## rock-salt AgCl in Fm-3m, (110) surface, 11.9 Å film
RPBE results
EA: 4.40 eV
measured: AgCl (Fm-3m): electron affinity 3 eV

## ZnPb in Pm-3m
DFT (PBE) results
a-axis lattice constant: 3.660 angstrom

## (110) tetragonal VHfO<sub>4</sub> surface in I4<sub>1</sub>md, No. 109, t<sub>film</sub> = 7.1 Å
DFT (PBE) results
mean nearest-neighbor separation: 1.884 angstrom
height difference between the highest and lowest nuclei in the film: 6.678 angstrom
shortest interatomic distance: 1.736 angstrom

## rhombohedral Bi<sub>2</sub>Se<sub>3</sub> in R-3m, No. 166, two-dimensional (2D) nanosheet, 1 ML
PBE0@PBE results
calculated bandgap: 2.07 eV
measured: Bi2Se3 (tetradymite-type, 6 quintuple layers, R-3m): optical gap 0.5 eV (few layers, film, 6 layers, optical absorption)

## hexagonal NbTa<sub>2</sub>N<sub>3</sub> in P-6, No. 174, Pb<sub>Ta</sub> (3-fold site), 1/12 substitution
LAK results
N(E) within ~0.4 eV of E<sub>F</sub>: 0.141 states/eV per atom

## (010) orthorhombic Au<sub>2</sub>O<sub>3</sub> surface in Fdd2, No. 43, t<sub>film</sub> = 9.6 Å
DFT (PBEsol) results
surface energy: 1.32 J/m2

## rhombohedral CdCl<sub>2</sub> in R-3m, No. 166, two-dimensional (2D) nanosheet, 4L
HSE06@PBE results
calculated bandgap: 4.88 eV
measured: bulk CdCl2 (R-3m): band gap 6.4 eV (single crystal, near-normal-incidence reflectance)

## rhombohedral Si<sub>4</sub>GeSn<sub>3</sub> in R3m, No. 160
GFN1-xTB (tight binding) results
elastic stiffness coefficient c<sub>44</sub>: 23.54 GPa
isotropic Poisson ratio (VRH): 0.326
calculated Vickers hardness (empirical relation): 3.789 GPa

## chalcopyrite ZnSnP2 in I-42d, (110) surface, 7.9 Å film
DFT (PBEsol) results
EA: 4.53 eV
measured: ZnSnP2 (chalcopyrite, I-42d): electron affinity 4.25 eV

## B4N2AsP in P1
GFN1-xTB (tight binding) results
N(E) within ~0.4 eV of E<sub>F</sub>: 0.164 states/eV per atom
Hill-averaged shear modulus G<sub>H</sub>: 94.40 GPa
Hill-averaged Young's modulus: 241.8 GPa
highest zone-center phonon frequency of the computed cell: 987.6 cm-1
ΔH<sub>mix</sub> relative to B<sub>2</sub>NP (Cm) and B<sub>2</sub>NAs (Cm): 17.09 meV per atom
isotropic Poisson ratio (VRH): 0.281

## rutile GeO2 in P42/mnm, P substituting for O, 6.25% P
DFT (r2SCAN) results
total spin magnetic moment of the cell: 1 μB
maximum site-projected spin moment: 0.436 μB

## TiTaRu2 in P4/mmm, (110) surface, 4.3 Å film
DFT (PBEsol) results
surface energy: 2.49 J/m2

## monoclinic NbLiO<sub>3</sub> in C2/c, No. 15
DFT (PBEsol) results
cell volume per atom: 11.9 Å³ per atom
measured: NbLiO3 (R3c): volume 10.62 Å³/atom (300 K, diffraction)

## (001) tetragonal MnMgGe surface in P4/nmm, No. 129, t<sub>film</sub> = 6.4 Å
SevenNet-0 (machine-learned potential) results
surface energy: 0.31 J/m2

## trigonal W<sub>2</sub>MoO<sub>9</sub> in P-3m1, No. 164
DFT (PBE) results
remark: doubtful: it includes the strain energy of another functional's geometry
ΔH<sub>mix</sub> relative to WO<sub>3</sub> (Pm-3m) and MoO<sub>3</sub> (Pm-3m): 1.544 meV per atom

## cubic TiSrO<sub>3</sub> in Pm-3m, No. 221, N<sub>O</sub>, 4.17% N doping
DFT (PBEsol) results
a-axis lattice constant: 3.894 angstrom
average distance from the impurity site to the 2 nearest atoms: 1.953 angstrom
relative variation of the volume per atom: 0.544 %

## (11-20) rhombohedral AlYO<sub>3</sub> surface in R-3c, No. 167, t<sub>film</sub> = 8.0 Å
MACE-MPA-0 (machine-learned potential) results
surface energy: 1.17 J/m2

## tetragonal Bi<sub>2</sub>K in I4<sub>1</sub>/amd, No. 141
r2SCAN+D3(BJ) results
remark: doubtful
N(E) within ~0.4 eV of E<sub>F</sub>: 0.426 states/eV per atom

## monoclinic NbTi<sub>5</sub>N<sub>6</sub> in C2/m, No. 12
r2SCAN+SOC results
N(E) within ~0.4 eV of E<sub>F</sub>: 0.406 states/eV per atom

## GeSi5N8 in Pm, Se substituting for N (site 7 of 8), 1 in 16
GFN1-xTB (tight binding) results
remark: doubtful
calculated widest band gap in the vicinity of the Fermi level: 1.127 eV

## ZnCdO2 in P4/mmm
PBEsol+D4 results
formation energy: -1.16 eV per atom

## Co in Fm-3m, (001) surface, 5.2 Å film
DFT (PBEsol) results
surface energy: 3.02 J/m2
measured: Co (Fm-3m): mean surface energy 2.282 J/m² (high temperature, near melting point)

## (11-20) trigonal Al<sub>2</sub>CS surface in P3m1, No. 156, t<sub>film</sub> = 6.9 Å
DFT (PBE) results
IP: 4.90 eV

## (100) orthorhombic AlCu<sub>3</sub> surface in Pmmn, No. 59, t<sub>film</sub> = 6.4 Å
EAM (force field) results
surface energy: 1.20 J/m2

## AgCuAl2 in Cm
PET-OMAD-S (machine-learned potential) results
minimum optical phonon frequency ω<sub>min</sub> at the Γ point (imaginary modes negative): 126.2 cm-1

## (010) monoclinic ZnCdMgO<sub>3</sub> surface in Cm, No. 8, t<sub>film</sub> = 8.3 Å
r2SCAN+D3(BJ) results
EA: 4.08 eV

## 2H-WSe2 in P63/mmc, Cl substituting for Se, under +4.5% of biaxial strain in the (0001) plane, 1 in 16
PBE+D3(BJ) results
remark: doubtful
total spin magnetic moment of the cell: 0.001 μB
maximum site-projected spin moment: 0.000 μB

## PbFCl-type SrFI
r2SCAN+D4+SOC results
hole eff. mass (directional harmonic avg.): 0.877 m_e

## orthorhombic In<sub>2</sub>TeSe in Pmn2<sub>1</sub>, No. 31, two-dimensional (2D) nanosheet, 1 ML
HSEsol results
calculated E<sub>g</sub> (direct): 2.147 eV

## monoclinic MoW<sub>2</sub>S<sub>5</sub>Te in Cm, No. 8, two-dimensional (2D) nanosheet, 1 ML
PBE+D3(BJ) results
remark: doubtful
electron effective mass: 0.48 m_e

## monoclinic AlIn<sub>5</sub>As<sub>6</sub> in Cm, No. 8, neutral As<sub>In</sub> (site 1 of 5), 36-atom supercell, referenced to the pure elements
DFT (PBEsol) results
ΔE<sub>f</sub>: 1.64 eV

## rhombohedral PbSiC<sub>2</sub> in R3m, No. 160, neutral Pb<sub>Si</sub>, biaxially strained by -1% in the (0001) plane (ordered-cell indices), supercell of 28 atoms
DFT (PBE) results
average nearest-neighbor outward relaxation at the defect site: 0.305 angstrom
largest displacement magnitude among host-lattice atoms: 0.314 angstrom